Computed values

PET-OMAD-S (machine-learned potential) run on trigonal RbHgTlCl6 (P312, no. 149) finished: formation energy = -1.00 eV/atom
r2SCAN meta-GGA run on tetragonal Rh8Au (I4/mmm, no. 139) (remark: doubtful: it includes the strain energy of another functional's geometry) finished: formation energy = 0.08 eV/atom
DFT (PBEsol) run on cubic ZrB12 (Fm-3m, no. 225) finished: formation energy = -0.23 eV/atom
SCAN run on BaIrGe (P4/nmm) (remark: doubtful: it includes the strain energy of another functional's geometry) finished: formation energy = -0.70 eV/atom
PET-OMAD-S (machine-learned potential) run on W2GaC (P63/mmc) finished: formation energy = 0.03 eV/atom
PET-OMat-S (machine-learned potential) run on NbSn (Pm-3m) finished: formation energy = 0.11 eV/atom
SevenNet-0 (machine-learned potential) run on monoclinic La2AgAs2O (C2/m, no. 12) (remark: doubtful: it relaxed to a cell whose proportions differ from the given one's by over 8%) finished: formation energy = -1.68 eV/atom
DFT-LDA run on monoclinic MnFe2Ni8 (C2/m, no. 12) (remark: doubtful: it includes the strain energy of another functional's geometry) finished: formation energy = -0.02 eV/atom
HSE06 hybrid DFT run on Rb3SbF6 (R3) finished: formation energy = -2.68 eV/atom
r2SCAN+rVV10 run on rhombohedral YAgSTe (R-3m, no. 166) finished: formation energy = -1.39 eV/atom
HSE06 hybrid DFT run on rhombohedral LiAuH2 (R-3m, no. 166) finished: formation energy = -0.25 eV/atom
r2SCAN meta-GGA run on cubic SrCaZrVO6 (F-43m, no. 216) finished: formation energy = -3.27 eV/atom
optB88-vdW run on rhombohedral TiNb2Pt4Al (R-3m, no. 166) (remark: doubtful: it includes the strain energy of another functional's geometry) finished: formation energy = -0.66 eV/atom
MS0 run on ScVSb (I4/mmm) finished: formation energy = -0.59 eV/atom
r2SCAN meta-GGA run on V4FeZn (P4/mmm) (remark: doubtful: it includes the strain energy of another functional's geometry) finished: formation energy = 0.03 eV/atom
DFT (PBEsol) run on trigonal La2Au6Al (P-3m1, no. 164) finished: formation energy = -0.67 eV/atom
DFT (PBEsol) run on CdHg5S5Se (P3m1) (remark: doubtful) finished: formation energy = -0.25 eV/atom
LAK run on hexagonal Y5Ge3 (P6_3/mcm, no. 193) (remark: doubtful: it includes the strain energy of another functional's geometry) finished: formation energy = -0.84 eV/atom [measured: formation enthalpy = -719 kJ/mol (give or take 0.052, at 298 K)]
LAK run on cubic TiFePb2O6 (Fm-3m, no. 225) (remark: doubtful: it includes the strain energy of another functional's geometry) finished: formation energy = -2.02 eV/atom
r2SCAN+rVV10 run on Ta4NbW5 (P4/mmm) finished: formation energy = -0.09 eV/atom
DFT (PBEsol) run on stannite Ag2ZnGeSe4 finished: formation energy = -0.26 eV/atom
DFT-LDA run on RbAs4N3O6 (P6/mmm) finished: formation energy = -1.12 eV/atom
AM05 run on hexagonal Zr2Ir2InAl (P-6m2, no. 187) finished: formation energy = -0.63 eV/atom
rMS-RPBEl run on orthorhombic YbNiIn2 (Cmcm, no. 63) (remark: doubtful: it includes the strain energy of another functional's geometry) finished: formation energy = -0.46 eV/atom
HSE06 hybrid DFT run on Hf4Pd2AgAu5 (I4mm), I4mm order with 40% unlike pairs (remark: doubtful: it includes the strain energy of another functional's geometry) finished: formation energy = -0.69 eV/atom
TM run on Ag6AlSn3 (Cm) (remark: doubtful: it includes the strain energy of another functional's geometry) finished: formation energy = 0.01 eV/atom
HSE06 hybrid DFT run on hexagonal Mg7Tl (P-6m2, no. 187) finished: formation energy = -0.03 eV/atom
SevenNet-l3i5 (machine-learned potential) run on CsYbF3 (Pm-3m) finished: formation energy = -3.68 eV/atom
r2SCAN meta-GGA run on cubic perovskite LaGaO3 finished: formation energy = -2.97 eV/atom
r2SCAN meta-GGA run on tetragonal MgLa2CoC (P4/mmm, no. 123) finished: formation energy = -0.12 eV/atom
MACE-MPA-0 (machine-learned potential) run on monoclinic Co3Ag2Cu2 (Cm, no. 8) finished: formation energy = 0.28 eV/atom
MACE-MPA-0 (machine-learned potential) run on tetragonal Sc2Ni3MnGe4 (P-4m2, no. 115) finished: formation energy = -0.53 eV/atom